Simulation summary

When WZrYbO6 (space group P4mm) (on the lattice of YbTiWO6) is calculated with r²SCAN (remark: doubtful), the near-Fermi-level density of states (DOS, window half-width ≈ 0.2 eV) is 0.038 states/eV per atom. We ran SevenNet-l3i5 (machine-learned potential) on Sr2RuSnO6 (space group I4/m) (remark: not the ground state) and found that its softest optical mode frequency at q = 0 (negative if unstable) is -75.68 1/cm. We ran EAM (force field) on CuAg2Co (space group P2/m) and found that its bulk modulus K is 135 GPa. Experiment gives HfN (Fm-3m) a bulk modulus of 260 GPa. We ran PBE on δ-HfN and found that its bulk modulus K is 270 GPa. We ran GFN1-xTB (tight binding) on WMo2NbSe8 (space group Pmm2) (-1.5% biaxial strain in the (010) plane) (remark: doubtful: it relaxed to a cell whose proportions differ from the given one's by over 8%) and found that its average volume per atom is 18.4 Å³/atom. We ran AM05 on ZrCdO3 (space group R3c) (-0.5% biaxial strain in the (10-10) plane) and found that its electron effective mass m* is 0.42 m_0. In the lab, Se (P3121) shows a volume of 27.10 Å³/atom (diffraction). When Se (space group P3121) is calculated with r²SCAN (remark: doubtful: it relaxed to a cell whose proportions differ from the given one's by over 8%), the average volume per atom is 29.0 Å³/atom. We ran PBEsol on PtNiGeSi (space group Pmn21) and found that its formation energy per atom is -0.54 eV atom⁻¹.